Task: estimate the r2SCAN result for Sn substituting for Ga (site 3 of 3) in GaAlAs2 (P3m1) (1 in 9) (remark: doubtful: it includes the strain energy of another functional's geometry).
Answer: ΔE_sub 1.59 eV

Task: estimate the PBE+D3(BJ) result for a neutral missing Se atom in ordered SnS1.5Se0.5 (P3m1) (24-atom cell).
Answer: theoretical energy of the lowest unoccupied state relative to the highest occupied state 0.150 eV

Task: estimate the HSE06@PBE result for theta-Al2O3.
Answer: theoretical direct gap Eg,dir 6.676 eV
Experimentally, Al2O3 (α, R-3c) has a band gap of 8.7 eV (single crystal).

Task: estimate the HSE03 result for a two-dimensional crystal of In4Ga4Se5S3.
Answer: E_vac − E_VBM 6.40 eV

Task: estimate the LDA result for a neutral missing Cl atom in demicheleite-(Cl) (BiSCl) (Pnma) (24-atom cell) (remark: doubtful).
Answer: net spin magnetic moment per cell 0.203 Bohr magnetons and maximum site-projected spin moment 0.043 Bohr magnetons

Q: What does PET-OMat-S (machine-learned potential) give for TaWCo4 (P-6m2)?
A: The bulk modulus B is 224 GPa.

Q: What does PBE give for a (0001)-oriented corundum-type In2O3 surface (9.8 Å film)?
A: The electron affinity (EA) is 5.10 eV.
Measurements on In2O3 (Ia-3) find an electron affinity of 4.45 eV.

Task: estimate the HSE06 result for a (0 0 1)-oriented cristobalite SiO2 surface (P41212) (8.6 Å film).
Answer: electron affinity (EA) 3.71 eV
Experiment gives SiO2 (amorphous) an electron affinity of 0.9 eV (298 K).

Task: estimate the PET-MAD-S 1.6 (machine-learned potential) result for a (1 1 0)-oriented B2 ZrOs surface (11.6 Å film).
Answer: surface energy per unit area 2.61 J/m^2

Q: What does PBEsol give for a (1 1 0)-oriented ordered Ge0.5Si0.5O2 surface (C2221) (10.0 Å film)?
A: The surface energy per unit area is 1.06 J/m^2.

Q: What does PBE give for a C-for-N substitution (site 3 of 4) in α-Si3N4 (1 in 16)?
A: The theoretical largest spacing between adjacent energy levels near the Fermi level is 3.312 eV and the theoretical energy of the lowest unoccupied state relative to the highest occupied state is 0.598 eV.
In experiments on undoped Si3N4 (P31c), the optical gap is 5.6 eV (powder, diffuse reflectance edge).

Task: estimate the PBE result for a two-dimensional crystal of WO2Br2 (Pmma) (1 layer).
Answer: E_vac − E_VBM 6.78 eV

Task: estimate the PBEsol result for a neutral Cd-on-Te antisite defect (next to 3 Cd and 1 Mg) in ordered Mg0.5Cd0.5Te (R3m) (under -2% of biaxial strain in the (0001) plane ({111} on the underlying cubic axes), 28-atom cell, from the pure elements).
Answer: formation energy 3.24 eV

Q: What does PBEsol give for a (1 1 0)-oriented ordered Na0.5Li0.5Cl surface (P4/mmm) (10.7 Å film)?
A: The surface energy per unit area is 0.13 J/m^2.

Task: estimate the PET-OMat-S (machine-learned potential) result for a Bi-for-Ru substitution in ZrRuO4 (Cmmm) (1 in 4).
Answer: ΔE_sub -0.32 eV

Task: estimate the r2SCAN result for a P-for-O substitution in tetragonal ZrO2 (25% P).
Answer: cell parameter along the c axis 6.918 Å, mean distance between the dopant and its 2 nearest neighbours 2.646 Å and volumetric strain based on volume per atom 36.23 %